{"compound": "Fe2CoPd", "space_group": "P4/mmm, No. 123", "method": "EAM (force field)", "K0 [GPa]": 157}
{"compound": "IrCoCuAl", "space_group": "F-43m", "method": "PET-OMat-S (machine-learned potential)", "K0 [GPa]": 188}
{"compound": "Ga3PAsSb", "space_group": "P3m1, No. 156", "method": "DFT (PBEsol)", "K0 [GPa]": 65}
{"compound": "Cs2S", "space_group": "Fm-3m, No. 225", "method": "PET-OMat-S (machine-learned potential)", "K0 [GPa]": 13, "expt.": "Cs2S (Pnma): bulk modulus = 6.7 GPa"}
{"compound": "In4ScAl3N8", "space_group": "Cm, No. 8", "method": "PET-MAD-S 1.6 (machine-learned potential)", "K0 [GPa]": 163}
{"compound": "HgBe3S3Se", "space_group": "P3m1, No. 156", "method": "DFT (PBEsol)", "K0 [GPa]": 78}
{"compound": "Mg6Zn2BN", "space_group": "P4/mmm, No. 123", "method": "DFT (r2SCAN)", "K0 [GPa]": 62}
{"compound": "YGa2AlN4", "space_group": "P2/m, No. 10", "method": "DFT-LDA", "K0 [GPa]": 193}
{"compound": "Ir3AuAlB7", "space_group": "Pm", "method": "PET-OMat-S (machine-learned potential)", "K0 [GPa]": 215}
{"compound": "Ca2MgPbGe2", "space_group": "P-4m2", "method": "DFT (PBE)", "K0 [GPa]": 36}
{"compound": "VWC2", "space_group": "Pmm2, No. 25", "method": "DFT (PBEsol)", "K0 [GPa]": 345}
{"compound": "rock-salt SnS", "space_group": "Fm-3m", "method": "WC", "K0 [GPa]": 64, "expt.": "SnS (Pnma): bulk modulus = 36.6 GPa (synchrotron powder XRD under pressure)"}
{"compound": "Co3Pt3Fe2", "space_group": "R3m, No. 160", "method": "MACE-MPA-0 (machine-learned potential)", "K0 [GPa]": 192}
{"compound": "GaAl2As2Bi", "space_group": "P3m1, No. 156", "system": "at the lattice parameters of GaAl2As2Sb", "method": "DFT (r2SCAN)", "K0 [GPa]": 69}
{"compound": "GaAl2BSb4", "space_group": "Pmm2, No. 25", "method": "MACE-MPA-0 (machine-learned potential)", "K0 [GPa]": 57}
{"compound": "Ti4CrAlN2", "space_group": "P-6m2", "method": "MACE-MPA-0 (machine-learned potential)", "K0 [GPa]": 154}
{"compound": "rock-salt InN", "space_group": "Fm-3m", "system": "on the lattice of ZrN", "method": "DFT (PBEsol)", "K0 [GPa]": 243, "expt.": "unstrained InN (rocksalt, Fm-3m): bulk modulus = 170 GPa"}
{"compound": "BaLaZr2O6", "space_group": "Fm-3m, No. 225", "method": "SevenNet-0 (machine-learned potential)", "K0 [GPa]": 146}
{"compound": "InSnO3Br", "space_group": "Pmmm, No. 47", "method": "MACE-MPA-0 (machine-learned potential)", "K0 [GPa]": 97}
{"compound": "alpha-Zr", "space_group": "P6_3/mmc, No. 194", "method": "PET-MAD-S 1.6 (machine-learned potential)", "K0 [GPa]": 83, "expt.": "bulk modulus = 95.3 GPa (polycrystal, ultrasonic interferometry)"}
{"compound": "wurtzite ZnS", "space_group": "P63mc", "method": "Stillinger-Weber (force field)", "K0 [GPa]": 80, "expt.": "bulk modulus = 80 GPa (energy-dispersive x-ray diffraction in a diamond anvil cell)"}
{"compound": "fcc Ir", "space_group": "Fm-3m", "method": "vdW-DF-C09", "K0 [GPa]": 365, "expt.": "bulk modulus = 360 GPa (fcc, 300 K, synchrotron powder XRD in diamond-anvil cell)"}
{"compound": "InGa5P6", "space_group": "Cm", "method": "GFN1-xTB (tight binding)", "K0 [GPa]": 71}
{"compound": "Al2AsSb", "space_group": "P-4m2", "method": "PET-MAD-S 1.6 (machine-learned potential)", "K0 [GPa]": 62}
{"compound": "rutile GeO2", "space_group": "P4_2/mnm, No. 136", "method": "DFT (r2SCAN)", "K0 [GPa]": 255, "expt.": "bulk modulus = 265 GPa (rutile, single crystal, isothermal, K' assumed 4, diamond anvil cell XRD)"}
{"compound": "SnGeS2", "space_group": "Cm", "method": "DFT (PBEsol)", "K0 [GPa]": 49}
{"compound": "B3 AlAs", "method": "optB88-vdW", "K0 [GPa]": 67, "expt.": "bulk modulus = 74 GPa (zincblende)"}
{"compound": "rock-salt LaSe", "space_group": "Fm-3m", "method": "DFT (r2SCAN)", "K0 [GPa]": 74, "expt.": "bulk modulus = 74 GPa (powder, synchrotron X-ray diffraction in a diamond anvil cell)"}
{"compound": "HgCdSeTe", "space_group": "P3m1, No. 156", "method": "MACE-MPA-0 (machine-learned potential)", "K0 [GPa]": 37}
{"compound": "cubic TaC", "method": "DFT (r2SCAN)", "K0 [GPa]": 341, "expt.": "bulk modulus = 330 GPa"}
{"compound": "AgNO3", "space_group": "R3c, No. 161", "method": "SevenNet-0 (machine-learned potential)", "K0 [GPa]": 36, "expt.": "AgNO3 (Pbca): bulk modulus = 28.8 GPa"}
{"compound": "TiN", "space_group": "Fm-3m, No. 225", "system": "at the lattice parameters of ScN", "method": "DFT (PBEsol)", "K0 [GPa]": 126, "expt.": "unstrained TiN (Fm-3m): bulk modulus = 270 GPa (polycrystal, 298 K)"}